{"formula": "ordered Ge₀.₅Si₀.₅P", "sg": "Cm", "xc": "PBE0@PBE", "calculated band-gap energy [eV]": 1.33}
{"formula": "BeZnSe₂ (beryllium zinc selenide)", "sg": "I4̄2d", "case": "(110) slab, film 7.8 angstroms in thickness", "xc": "PBEsol+D3(BJ)", "calculated band-gap energy [eV]": 2.66}
{"formula": "Ga2TeSe", "sg": "P-6m2", "experiment": "GaTe0.5Se0.5 (alloy, monoclinic, C2/m): band gap = 1.8 eV (nanostructure, photoluminescence)", "xc": "B3PW91", "calculated band-gap energy [eV]": 1.16}
{"formula": "ordered Cs₀.₂₅Rb₁.₇₅O", "sg": "P4̄3m", "xc": "HSE06@PBE", "calculated band-gap energy [eV]": 2.94}
{"formula": "AgInI₄ (silver indium iodide)", "sg": "P2/m", "case": "two-dimensional crystal, 3 monolayers", "xc": "DFT-PBE", "calculated band-gap energy [eV]": 0.53}
{"formula": "Cd2SeTe", "sg": "P3m1", "case": "(11-20) surface, 6.7 Å film", "xc": "HSE06@PBE", "calculated band-gap energy [eV]": 2.43}
{"formula": "Al₃P₂As", "sg": "Imm2", "xc": "HSE06@PBE", "calculated band-gap energy [eV]": 2.15}
{"formula": "AgCuCl₂ (silver copper chloride)", "sg": "P3m1", "case": "(112̄0) slab, film 3.9 angstroms in thickness", "xc": "DFT-PBE", "calculated band-gap energy [eV]": 1.42}
{"formula": "Bi2O2Te", "case": "(101) film, about 8 Å thick (on the ordered crystal's own axes), with Sb for the outermost Bi", "xc": "HSEsol", "calculated band-gap energy [eV]": 1.43}
{"formula": "SnSb₂Te₄", "sg": "R3̄m", "case": "two-dimensional crystal, 1 monolayer", "xc": "rev-vdW-DF2", "calculated band-gap energy [eV]": 0.65}
{"formula": "lithium metaaluminate (001) surface", "sg": "P4₁2₁2", "case": "film 7.8 angstroms in thickness", "xc": "HSE06@PBE", "calculated band-gap energy [eV]": 5.46}
{"formula": "MgCd₂Zn₃O₆ (magnesium cadmium zinc oxide)", "sg": "P31m", "xc": "DFT-PBE", "calculated band-gap energy [eV]": 0.73}